DFT results

At the PBEsol+DMFT at 300 K, paramagnetic level, AlCrO₃ [R-3, #148] (double counting: following, kelvin: 300) shows a DMFT gap in the paramagnetic phase of 2.8 eV, a maximum single-axis long-lived local moment of the paramagnetic phase from DMFT of 2.9 μ_B and a max. local √⟨m_z²⟩ (DMFT) of 3.06 μ_B.
At the PBEsol+DMFT at 600 K, paramagnetic level, BaVO₃ [Pm-3m, #221] (double counting: following, kelvin: 600) shows a DMFT gap in the paramagnetic phase of 0.0 eV, a m*/m_band (DMFT) of 1.7, an electronic specific heat coefficient γ per formula unit from dynamical mean-field theory of 8.9 mJ/(mol K²), a maximum single-axis long-lived local moment of the paramagnetic phase from DMFT of 0.5 μ_B and a max. local √⟨m_z²⟩ (DMFT) of 1.60 μ_B.
According to PBEsol+DMFT at 600 K with a fixed double counting, paramagnetic, Ti3Mn3H [Fd-3m] (double counting: fixed, kelvin: 600) has a DMFT gap in the paramagnetic phase of 0.0 eV, a m*/m_band (DMFT) of 1.7, an electronic specific heat coefficient γ per formula unit from dynamical mean-field theory of 42.1 mJ/(mol K²), a maximum single-axis long-lived local moment of the paramagnetic phase from DMFT of 0.9 μ_B and a max. local √⟨m_z²⟩ (DMFT) of 2.30 μ_B.
According to PBEsol+DMFT at 600 K with a fixed double counting, paramagnetic, Mg6Ni23 [Fm-3m] (double counting: fixed, kelvin: 600) has a DMFT gap in the paramagnetic phase of 0.0 eV, a m*/m_band (DMFT) of 1.8, an electronic specific heat coefficient γ per formula unit from dynamical mean-field theory of 141.2 mJ/(mol K²), a maximum single-axis long-lived local moment of the paramagnetic phase from DMFT of 0.3 μ_B and a max. local √⟨m_z²⟩ (DMFT) of 1.03 μ_B.
At the PBEsol+DMFT at 600 K with a fixed double counting, paramagnetic level, NbCo2Au [Fm-3m] (double counting: fixed, kelvin: 600) shows a DMFT gap in the paramagnetic phase of 0.0 eV, a m*/m_band (DMFT) of 1.6, an electronic specific heat coefficient γ per formula unit from dynamical mean-field theory of 6.9 mJ/(mol K²), a maximum single-axis long-lived local moment of the paramagnetic phase from DMFT of 0.3 μ_B and a max. local √⟨m_z²⟩ (DMFT) of 1.74 μ_B.
According to PBEsol+DMFT at 600 K with a fixed double counting, paramagnetic, NiAsSe [P2₁3, #198] has a DMFT gap in the paramagnetic phase of 0.0 eV, a m*/m_band (DMFT) of 1.3, an electronic specific heat coefficient γ per formula unit from dynamical mean-field theory of 5.0 mJ/(mol K²), a max. local √⟨m_z²⟩ (DMFT) of 1.05 μ_B and a maximum single-axis long-lived local moment of the paramagnetic phase from DMFT of 0.1 μ_B.
When Ni2FeSe4 (C2/m) is measured, the band gap is 0 eV (metallic, no gap). At the PBEsol+DMFT at 600 K with a fixed double counting, paramagnetic level, Ni₂FeSe₄ [Fd-3m, #227] (double counting: fixed, kelvin: 600) shows a DMFT gap in the paramagnetic phase of 0.0 eV, a m*/m_band (DMFT) of 2.8, an electronic specific heat coefficient γ per formula unit from dynamical mean-field theory of 32.2 mJ/(mol K²), a maximum single-axis long-lived local moment of the paramagnetic phase from DMFT of 2.1 μ_B and a max. local √⟨m_z²⟩ (DMFT) of 2.62 μ_B.
At the PBEsol+DMFT at 600 K with a fixed double counting, paramagnetic level, Fe₃Pt [P4/mbm, #127] (double counting: fixed, kelvin: 600) shows a DMFT gap in the paramagnetic phase of 0.0 eV, a maximum single-axis long-lived local moment of the paramagnetic phase from DMFT of 2.3 μ_B and a max. local √⟨m_z²⟩ (DMFT) of 2.66 μ_B.
At the PBEsol+DMFT at 600 K with a fixed double counting, paramagnetic level, AgV2S4 [C2/m] (double counting: fixed, kelvin: 600) shows a DMFT gap in the paramagnetic phase of 0.0 eV, a m*/m_band (DMFT) of 2.2, an electronic specific heat coefficient γ per formula unit from dynamical mean-field theory of 36.7 mJ/(mol K²), a maximum single-axis long-lived local moment of the paramagnetic phase from DMFT of 1.0 μ_B and a max. local √⟨m_z²⟩ (DMFT) of 2.00 μ_B.
At the PBEsol+DMFT at 600 K, paramagnetic level, CaYRu₂O₆ [Amm2, #38] (double counting: following, kelvin: 600) shows a DMFT gap in the paramagnetic phase of 0.0 eV, a m*/m_band (DMFT) of 2.7, an electronic specific heat coefficient γ per formula unit from dynamical mean-field theory of 53.8 mJ/(mol K²), a maximum single-axis long-lived local moment of the paramagnetic phase from DMFT of 1.1 μ_B and a max. local √⟨m_z²⟩ (DMFT) of 1.67 μ_B.
At the PBEsol+DMFT at 600 K, paramagnetic level, CoFeF₆ [P2₁/c, #14] (double counting: following, kelvin: 600) shows a DMFT gap in the paramagnetic phase of 4.9 eV, a maximum single-axis long-lived local moment of the paramagnetic phase from DMFT of 4.8 μ_B and a max. local √⟨m_z²⟩ (DMFT) of 4.82 μ_B.
At the PBEsol+DMFT at 600 K, paramagnetic level, KMnO₂ [Pmc2₁, #26] (double counting: following, kelvin: 600) shows a DMFT gap in the paramagnetic phase of 2.2 eV, a maximum single-axis long-lived local moment of the paramagnetic phase from DMFT of 3.9 μ_B and a max. local √⟨m_z²⟩ (DMFT) of 4.00 μ_B.
According to PBEsol+DMFT at 600 K with a fixed double counting, paramagnetic, NiVS₂ [P2/c, #13] (double counting: fixed, kelvin: 600) has a DMFT gap in the paramagnetic phase of 0.0 eV, a m*/m_band (DMFT) of 2.9, an electronic specific heat coefficient γ per formula unit from dynamical mean-field theory of 34.7 mJ/(mol K²), a maximum single-axis long-lived local moment of the paramagnetic phase from DMFT of 1.7 μ_B and a max. local √⟨m_z²⟩ (DMFT) of 2.37 μ_B.
At the PBEsol+DMFT at 600 K with a fixed double counting, paramagnetic level, YCo₄Cu [P-6m2, #187] (double counting: fixed, kelvin: 600) shows a DMFT gap in the paramagnetic phase of 0.0 eV, a m*/m_band (DMFT) of 2.0, an electronic specific heat coefficient γ per formula unit from dynamical mean-field theory of 49.0 mJ/(mol K²), a maximum single-axis long-lived local moment of the paramagnetic phase from DMFT of 0.6 μ_B and a max. local √⟨m_z²⟩ (DMFT) of 1.56 μ_B.
According to PBEsol+DMFT at 600 K with a fixed double counting, paramagnetic, VTeSe [P2₁/m, #11] (double counting: fixed, kelvin: 600) has a DMFT gap in the paramagnetic phase of 0.0 eV, a m*/m_band (DMFT) of 2.3, an electronic specific heat coefficient γ per formula unit from dynamical mean-field theory of 20.5 mJ/(mol K²), a maximum single-axis long-lived local moment of the paramagnetic phase from DMFT of 1.1 μ_B and a max. local √⟨m_z²⟩ (DMFT) of 2.10 μ_B.
When LaMnAsO (tetragonal, P4/nmm) is measured, the band gap is 1.07 eV (ceramic, DC resistivity). At the PBEsol+DMFT at 600 K, paramagnetic level, ZrCuSiAs-type LaMnAsO (double counting: following, kelvin: 600) shows a DMFT gap in the paramagnetic phase of 0.9 eV, a maximum single-axis long-lived local moment of the paramagnetic phase from DMFT of 4.5 μ_B and a max. local √⟨m_z²⟩ (DMFT) of 4.56 μ_B.